Calculated properties

1. AgMo3 (Pm-3n): DFT (r2SCAN) density of states within about 0.2 eV of the Fermi level 0.751 states/eV per atom, shear modulus (Hill average) 57.11 GPa, Young's modulus (Hill average) 158.6 GPa, elastic constant C11 419.2 GPa, elastic constant C12 146.8 GPa, elastic constant C44 29.01 GPa
2. YAs (Fm-3m), in the YSb lattice: DFT-PBEsol density of states within about 0.2 eV of the Fermi level 0.100 states/eV per atom
3. Al3N2As (P3m1), in the Al3N2P lattice: WC density of states within about 0.2 eV of the Fermi level 0.177 states/eV per atom
4. NbTa2C3 (I4/mmm): DFT (r2SCAN) density of states within about 0.2 eV of the Fermi level 0.269 states/eV per atom, shear modulus (Hill average) 237.4 GPa, Young's modulus (Hill average) 574.2 GPa, elastic constant C11 639.0 GPa, elastic constant C12 239.9 GPa, elastic constant C13 117.5 GPa
5. NbTiHf2N4 (I-4m2): vdW-DF2 density of states within about 0.2 eV of the Fermi level 0.439 states/eV per atom
6. alpha-Ti, (0001)-plane biaxial strain: +0.8%: AM05 density of states within about 0.2 eV of the Fermi level 1.087 states/eV per atom, mean Fermi velocity 2.710 10⁵ m/s, Drude plasma energy (mean over directions) 3.943 eV, Drude plasma energy (in the basal plane) 3.952 eV, Drude plasma energy (along c) 3.925 eV, resistivity times mean free path, ρλ (mean over directions) 11.30 10⁻¹⁶ Ω m²; vs experiment: unstrained Ti (P63/mmc): plasma energy = 2.52 eV (Drude fit by eye to infrared optical constants)
7. L12 TiPd3: DFT-PBEsol (remark: doubtful) density of states within about 0.2 eV of the Fermi level 0.326 states/eV per atom
8. NbVHfN3 (I4mm), in the HfTiNbN3 lattice: DFT-PBE density of states within about 0.2 eV of the Fermi level 0.555 states/eV per atom
9. Ti2AlN (P63/mmc), -3% biaxial strain in the (0001) plane, other dimensions held: AM05 density of states within about 0.2 eV of the Fermi level 0.437 states/eV per atom, energy relative to the unstrained cell 32.25 meV/atom, mean in-plane stress, positive in tension -14.14 GPa
10. AlB2-type TaB2 (P6/mmm): DFT-PBE density of states within about 0.2 eV of the Fermi level 0.324 states/eV per atom, mean Fermi velocity 8.857 10⁵ m/s, Drude plasma energy (mean over directions) 9.229 eV, Drude plasma energy (in the basal plane) 9.112 eV, Drude plasma energy (along c) 9.459 eV, resistivity times mean free path, ρλ (mean over directions) 5.696 10⁻¹⁶ Ω m²
11. AlCo2Ta (P4/mmm): DFT-PBE density of states within about 0.2 eV of the Fermi level 0.689 states/eV per atom, mean Fermi velocity 3.831 10⁵ m/s
12. B2 AlRh: AM05 density of states within about 0.2 eV of the Fermi level 0.263 states/eV per atom, mean Fermi velocity 5.740 10⁵ m/s, Drude plasma energy (mean over directions) 4.918 eV, resistivity times mean free path, ρλ (mean over directions) 17.00 10⁻¹⁶ Ω m²